Computed values

## InGa2B2P5 in I-4m2, +0.5% biaxial strain in the (001) plane
GGA-PBEsol results
lattice parameter along the a axis: 3.595 Å
unit cell dimension c: 26.76 Å
density: 4.135 g/cc
mean NN distance: 2.184 Å
distance from phosphorus to the closest atom in its first coordination shell: 2.075 Å
distance from phosphorus to the furthest atom in its first coordination sphere: 2.314 Å

## Ni (nickel)
GGA-PBE results
density of states N(E) averaged over approximately EF ± 0.2 eV: 1.698 states/eV per atom
mean magnitude of the group velocity on the Fermi surface: 2.772 10⁵ m/s
spin polarization near the Fermi level: -79.83 %
Voigt–Reuss–Hill shear modulus: 93.45 GPa
E_Hill: 241.9 GPa
c11: 273.9 GPa
experiment: shear modulus = 75.8 GPa (polycrystal, 293 K, soft), Young's modulus = 207 GPa (bulk), C11 = 250 GPa (single crystal, 298 K, demagnetised)

## BaCaHf2O6 in Pmm2
GGA-PBE results
remark: doubtful
hole effective mass (harmonic mean over directions): 1.786 m₀

## Al2 O6 Sr1 Ti1 in P4/mmm, #123
GGA-PBE results
heat of formation: -2.7 eV/atom

## In1 Sb1 Se3 in R3m, #160
PBE+D3(BJ) results
calculated VBM–CBM gap: 0.4 eV
experiment: In1 Sb1 Se3 (α, orthorhombic): band gap = 1.1 eV

## CdMgS2 in P3m1
LDA (VWN) results
calculated direct gap Eg,dir: 1.636 eV

## Ir2 O8 Ru1 W1 in Pmmm, #47
GGA-PBEsol results
remark: doubtful: it includes the strain energy of another functional's geometry
heat of formation: -1.2 eV/atom

## NaBiS₂ (sodium bismuth sulfide) in R3̄m, #166
revPBE results
cell volume per atom: 26 A^3/atom

## Li1 S2 Sc1 in R3̄m, #166, ε_biax = -2% in the (0001) plane
GGA-PBE results
lowest zone-centre optic mode frequency (negative when imaginary): 190.8 cm-1

## S1 Se1 Sn2 in R3̄m, #166, P = 2 GPa
GGA-PBE results
cell volume per atom: 25 A^3/atom

## I1 N1 V1, ultrathin sheet, in the TaNI lattice
GGA-PBEsol results
density of states N(E) averaged over approximately EF ± 0.2 eV: 0.937 states/eV per atom

## Ba3TiO5 in I4/mcm, at 4 GPa
PET-OMAD-S (machine-learned potential) results
cell volume per atom: 16 A^3/atom

## Bi1 I1 In1 P1, ultrathin sheet
r²SCAN results
average in-plane Young's modulus Y2D: 48.38 N/m

## α-cadmium sulfate in Pmn2₁, #31
GGA-PBE results
lattice parameter along the a axis: 6.588 Å
b: 4.857 Å
unit cell dimension c: 4.888 Å
density: 4.426 g/cc
mean NN distance: 1.622 Å
distance from sulfur to the closest atom in its first coordination shell: 1.479 Å
experiment: a = 6.558, b = 4.698, c = 4.719 Å (diffraction, on the paper's own axes), density = 4.69 g/cm³ (293 K)

## Al3 B3 N8 Sc2 in Pm, #6, P = 2 GPa
GGA-PBEsol results
hole effective mass (harmonic mean over directions): 1.341 m₀

## Al1 Ga1 In1 O6 Sc1 in Cm, #8, (001)-plane biaxial strain: +2.4%, cell clamped out of plane
GGA-PBE results
calculated VBM–CBM gap: 2.5 eV

## C1 Ge1 Si2 in R3m, #160
GGA-PBEsol results
cell volume per atom: 15 A^3/atom

## Cu2 O3 Si1 in Cmc2₁, #36
SevenNet-l3i5 (machine-learned potential) results
remark: without LO-TO splitting
top zone-centre optical mode: 1021 cm-1

## BN, sheet, -1% biaxial strain in its plane
GGA-PBE results
strain-induced change in total energy: 6.278 meV per atom
average in-plane stress (tensile positive): -3.719 N/m

## Sr3SbCl3 in Pm-3m
GGA-PBEsol results
hole effective mass (harmonic mean over directions): 0.327 m₀
Voigt–Reuss–Hill shear modulus: 18.99 GPa
E_Hill: 47.09 GPa
c11: 74.78 GPa
c12: 7.80 GPa

## body-centered tetragonal indium
SCAN results
cell volume per atom: 26 A^3/atom
experiment: volume = 26.02 Å³/atom (diffraction)

## Ba2 O6 Ti1 Zr1 in P4/mmm, #123, P = 8 GPa
GGA-PBE results
lattice parameter along the a axis: 5.727 Å
unit cell dimension c: 4.084 Å
density: 6.317 g/cc
mean NN distance: 2.166 Å

## In8 S2 Se3 Te3 in P3m1, #156, +3.6% shear, axes [112̄0] and [0001]
PBE+D3(BJ) results
mean NN distance: 2.700 Å
distance from selenium to the closest atom in its first coordination shell: 2.675 Å
distance from selenium to the furthest atom in its first coordination sphere: 2.680 Å

## Co3 O6 Pd1 Pt2 in C2/m, #12, ε_biax = -2.4% in the (001) plane
GGA-PBEsol results
lattice parameter along the a axis: 4.749 Å
b: 8.226 Å
unit cell dimension c: 6.185 Å
density: 10.94 g/cc
mean NN distance: 1.899 Å
distance from platinum to the closest atom in its first coordination shell: 1.989 Å

## Cd4 Ni1 in I4/mmm, #139
GGA-PBEsol results
remark: without LO-TO splitting
top zone-centre optical mode: 201 cm-1

## Hf1 O8 Si1 Sn2 in Cmmm, #65, (001)-plane biaxial strain: +3%, cell clamped out of plane
revTPSS results
electron effective mass: 0.26 m₀

## B1 C7 K1 in Amm2, #38
PW91 results
calculated direct gap Eg,dir: 0.494 eV

## Bi2 Mn1 Te4 in R3̄m, #166, [112̄0] axis strained by +4.5%, remaining dimensions unchanged
LDA results
remark: not the ground state
calculated VBM–CBM gap: 0.3 eV
experiment: unstrained Bi2 Mn1 Te4 (R-3m): band gap = 0.17 eV (single crystal, 30 K, infrared interband onset)

## B1 hafnium carbide, ε_biax = -1% in the (001) plane
SevenNet-0 (machine-learned potential) results
strain-induced change in total energy: 4.933 meV per atom
mean in-plane stress (negative in compression): -6.450 GPa

## C1 In1 Nb1 Sc1 in P6₃mc, #186
r²SCAN results
density of states N(E) averaged over approximately EF ± 0.2 eV: 0.300 states/eV per atom

## LiPt in P-6m2
GGA-PBE results
cell volume per atom: 14 A^3/atom
experiment: volume = 13.62 Å³/atom (diffraction)

## LaScO₃ (lanthanum scandate) in R3̄c, #167, P = 2 GPa
GGA-PBEsol results
cell volume per atom: 13 A^3/atom
experiment: LaScO3 (Pnma) at ambient pressure: volume = 13.31 Å³/atom (diffraction)